Calculated properties

We ran DFT-HSE06 on Li3Tl2Br5 (C2/m) and found that its computed widest gap near the Fermi level is 3.959 eV and its computed gap between filled and empty levels is 3.959 eV.

We ran MN15 on Mg2Al4Ti2SO11 (P1) (far pair) and found that its computed widest gap near the Fermi level is 5.617 eV and its computed gap between filled and empty levels is 5.617 eV.

When Sr3SSe2 (Immm) is calculated with r2SCAN+D4, the computed widest gap near the Fermi level is 2.686 eV and the computed gap between filled and empty levels is 2.686 eV.

When Hg15BiO16 (Cm) is calculated with r2SCAN+D3(BJ), the computed widest gap near the Fermi level is 0.695 eV and the computed gap between filled and empty levels is 0.000 eV.

When a neutral phosphorus self-interstitial in Al6BP7 (R3m) (42-atom cell) is calculated with DFT-PBEsol, the computed widest gap near the Fermi level is 0.222 eV and the computed gap between filled and empty levels is 0.000 eV.

When Na2Pd3O4 (Immm) is calculated with DFT-HSE06, the computed widest gap near the Fermi level is 1.984 eV and the computed gap between filled and empty levels is 1.984 eV.

When calcium-site copper in brownmillerite Ca2Al2O5 (1 in 8) is calculated with DD-RSH-CAM, the computed widest gap near the Fermi level is 7.084 eV, the computed gap between filled and empty levels is 7.084 eV, the net spin moment of the cell is 1 μB and the largest spin moment on one atom is 0.902 μB.

When gallium-site tin (site 1 of 3) in InGa3S4 (R3m) (1 in 12) is calculated with HSE06+D3(BJ) (remark: doubtful), the computed widest gap near the Fermi level is 1.231 eV, the net spin moment of the cell is 0.250 μB and the largest spin moment on one atom is 0.013 μB.

We ran HSE06+D3(BJ) on a neutral Ga-on-In antisite (next to 1 In and 3 Se) in In2GaSe3 (C2/m) (36-atom cell) and found that its computed widest gap near the Fermi level is 1.684 eV and its computed gap between filled and empty levels is 1.684 eV.

When Ga5Al3P5As3 (Pm) is calculated with DFT-PBEsol, the computed widest gap near the Fermi level is 0.419 eV and the computed gap between filled and empty levels is 0.419 eV.

When indium-site aluminum in AgInSTe (I212121) (1 in 8) is calculated with DFT-HSE06, the computed widest gap near the Fermi level is 1.263 eV and the computed gap between filled and empty levels is 1.263 eV.

We ran DD-PBE0 on bromine-site iodine (site 2 of 2) in CaH2PbO2Br2 (Cm) (1 in 8) and found that its computed widest gap near the Fermi level is 4.708 eV and its computed gap between filled and empty levels is 4.708 eV.

When Al5P4Sb (Cm) is calculated with DFT-r2SCAN, the computed widest gap near the Fermi level is 0.275 eV and the computed gap between filled and empty levels is 0.275 eV.

When Y substituting for Sc (site 2 of 2) in ScInN2 (P3m1) (1 in 8) is calculated with GW (G0W0@HSE06), the computed widest gap near the Fermi level is 2.239 eV and the computed gap between filled and empty levels is 2.239 eV.

We ran DFT-HSE06 on Mn2SnS4 (Cmmm) and found that its computed widest gap near the Fermi level is 1.461 eV, its computed gap between filled and empty levels is 1.461 eV and its largest spin moment on one atom is 4.468 μB.

We ran r2SCAN+D3(BJ)-ATM on tin-site antimony in ZnSnGe2O7 (C2) (1 in 4) and found that its computed widest gap near the Fermi level is 2.607 eV and its computed gap between filled and empty levels is 0.000 eV.

In experiments on undoped ScVO4 (I41/amd), the optical gap is 3.49 eV (77 K, lowest band of the luminescence excitation spectrum). When scandium-site zinc in scheelite ScVO4 (1 in 10) is calculated with DFT-HSE06, the computed widest gap near the Fermi level is 3.784 eV, the computed gap between filled and empty levels is 0.000 eV, the net spin moment of the cell is 1 μB and the largest spin moment on one atom is 0.050 μB.

When a neutral S vacancy in Pb2CdSSe2 (I4mm) (30-atom cell) is calculated with MS-B86bl, the computed widest gap near the Fermi level is 0.566 eV and the computed gap between filled and empty levels is 0.566 eV.

As measured, SrSnO3 (Pnma) has a band gap of 3.93 eV. We ran HISS+SOC on SrSnO3 (Imma) and found that its computed widest gap near the Fermi level is 4.826 eV and its computed gap between filled and empty levels is 4.826 eV.

When Hg2Zn4S5Se (P3m1) is calculated with r2SCANh, the computed widest gap near the Fermi level is 1.660 eV and the computed gap between filled and empty levels is 1.660 eV.

Experiment gives undoped Bi2Se3 (tetradymite, R-3m) a band gap of 0.27 eV (298 K). We ran RS-DDH on Sb substituting for Bi in rhombohedral Bi2Se3 (R-3m) (1 in 14) and found that its computed widest gap near the Fermi level is 0.662 eV and its computed gap between filled and empty levels is 0.662 eV.

When selenium-site sulfur (site 2 of 2) in Ca2MgSe3 (Immm) (1 in 15) is calculated with DFT-PBEsol, the computed widest gap near the Fermi level is 2.142 eV and the computed gap between filled and empty levels is 2.142 eV.

We ran DFT-r2SCAN on BaSrHgSn (F-43m) and found that its computed widest gap near the Fermi level is 0.316 eV and its computed gap between filled and empty levels is 0.316 eV.

We ran PBEsol+U on titanium-site ruthenium in tetragonal PbTiO3 (1 in 8) (remark: doubtful) and found that its computed widest gap near the Fermi level is 0.800 eV.